Computed values

AlAsBN [P3m1, trigonal] | PBEsol | ρ: 4.257 g/cm^3 | nearest-neighbor distance averaged over all atoms: 1.792 angstrom | unit-cell parameter a: 3.245 angstrom | lattice parameter c: 5.422 angstrom | average distance from the N site to its 4 nearest neighbors: 1.853 angstrom
Cl₂LiNa [P4/mmm, tetragonal] | PBEsol | mean atomic volume: 19.4 Å^3/atom
R8 Sn [R-3] | PET-OMat-S (machine-learned potential) | mean atomic volume: 32.2 Å^3/atom [lab value: Sn (I41/amd): volume = 27.06 Å³/atom (298 K, diffraction)]
CuMnSb [I-4m2, tetragonal], ε_[001] = -1%, uniaxial | PBEsol | average strain perpendicular to the loading direction: 0.369 %
Pb₃S₂Se [P-3m1, trigonal] | PBEsol | frequency of the lowest Γ-point optical mode (negative values denote imaginary frequencies): 45.58 1/cm
Br₂Pd [R-3m, rhombohedral], at the lattice parameters of NiBr₂ | rev-vdW-DF2 | nearest-neighbor distance averaged over all atoms: 2.632 angstrom | average distance from the Pd site to its 6 nearest neighbors: 2.632 angstrom
LiO₆Ti₃ [P-3m1, trigonal] | r²SCAN+rVV10 | DOS within ~0.2 eV of E_F: 0.537 states/eV per atom | spin polarisation in the vicinity of the Fermi level: 82.43 % | maximum local spin moment: 0.442 μB
InGaN2 [P3m1], -1.5% biaxial strain in the (11-20) plane | revPBE+D3(BJ) | hole eff. mass (directional harmonic avg.): 0.144 m0
tetragonal C₂La, ε_[001] = +0.8%, uniaxial | WC | DOS within ~0.2 eV of E_F: 0.330 states/eV per atom | average v_F: 7.520 10⁵ m/s | strain energy: 1.255 meV atom⁻¹ | stress along the uniaxial loading direction (positive for tension): 2.921 GPa
Co₇Mn [P4/mmm, tetragonal], +3% (001) biaxial strain | PBEsol | unit-cell parameter a: 5.769 angstrom | lattice parameter c: 2.628 angstrom | ρ: 8.876 g/cm^3 | nearest-neighbor distance averaged over all atoms: 2.422 angstrom | shortest Co–neighbor distance in the first coordination shell: 2.418 angstrom | maximum distance from Co to its first-shell neighbors: 2.435 angstrom
ScTe [Fm-3m, cubic] | PBE | bulk modulus B: 64 GPa
Ga₄Na₉ [Cmcm, orthorhombic], +1% (001) biaxial strain | MACE-MPA-0 (machine-learned potential) | mean atomic volume: 27.0 Å^3/atom